Computed values

According to DFT (r2SCAN), Ir₃NiB₃ (R-3) has a density of states within about 0.4 eV of the Fermi level of 0.346 states/eV per atom. According to WC, Ca2ZrPd9 (P4/mmm) has a density of states within about 0.4 eV of the Fermi level of 0.654 states/eV per atom. At the DFT (r2SCAN) level, a neutral titanium vacancy (14-fold site) in Ti₆IrGe₂ (P-62m) (27-atom host supercell) shows a density of states within about 0.4 eV of the Fermi level of 0.967 states/eV per atom. At the HSE12s level, a sulfur atom occupying a phosphorus lattice site (site 2 of 2) in ordered TaAs₀.₄P₀.₆ (P-6m2) (1-in-9 replacement) shows a density of states within about 0.4 eV of the Fermi level of 0.147 states/eV per atom. At the WC level, CuRh2O4 (Fd-3m) shows a density of states within about 0.4 eV of the Fermi level of 0.912 states/eV per atom, a spin polarisation near the Fermi level of -12.22 % and a largest spin moment on one atom of 0.151 μB. In experiments on CuRh2O4 (I41/amd), the ordered moment is 0.56 μB (for Cu, reduced by quantum fluctuations, at 4 K, by neutron diffraction, on a powder). At the DFT-PBEsol level, a neutral iron antisite on the titanium site in TiFeNiAl (F-43m) (32-atom host supercell) shows a density of states within about 0.4 eV of the Fermi level of 0.721 states/eV per atom, a spin polarisation near the Fermi level of 3.92 %, a net spin moment of the cell of 7.451 μB and a largest spin moment on one atom of 2.558 μB. According to TM, a gold atom occupying a silver lattice site in SrScAg₂ (P4/mmm) (1-in-16 replacement) has a density of states within about 0.4 eV of the Fermi level of 0.804 states/eV per atom. At the DFT (r2SCAN) level, a molybdenum atom occupying a silicon lattice site in TaSi₂ (P3₂12) (1-in-18 replacement) shows a density of states within about 0.4 eV of the Fermi level of 0.328 states/eV per atom. At the hybrid DFT (HSE06) level, a neutral C-on-N antisite in Sc8CN3S3 (R-3m) (60-atom cell) shows a density of states within about 0.4 eV of the Fermi level of 0.260 states/eV per atom. According to v2-sregTM, Hf₂Zr₃Se₇Te₃ (Cm) has a density of states within about 0.4 eV of the Fermi level of 0.188 states/eV per atom. At the hybrid DFT (HSE06) level, a neutral Bi interstitial in PdSn6Bi2 (P31m) (27-atom cell) shows a density of states within about 0.4 eV of the Fermi level of 0.415 states/eV per atom. According to DFT-PBEsol, a neutral gallium antisite on the iridium site (10-fold site) in Y₄Ir₄Ga (C2/m) (27-atom host supercell) has a density of states within about 0.4 eV of the Fermi level of 0.621 states/eV per atom.